First-principles data

At the GGA-PBE level, trigonal CdZnO2 (#156) shows a formation energy of -1.16 eV per atom.
When Al (Fm-3m) is measured, the volume is 16.60 Å³/atom (diffraction). According to PET-OMat-S (machine-learned potential), Al (Im-3m) has a V/N of 17.1 Å^3/atom.
At the PBEsol+U level, tetragonal Ba2ZrTiO6 (#99) (-3.6% biaxial strain in the (001) plane, other dimensions held) shows a calculated minimum direct energy gap of 2.698 eV.
At the GGA-PBE level, orthorhombic KTiOTe (#25) shows a V/N of 27.5 Å^3/atom.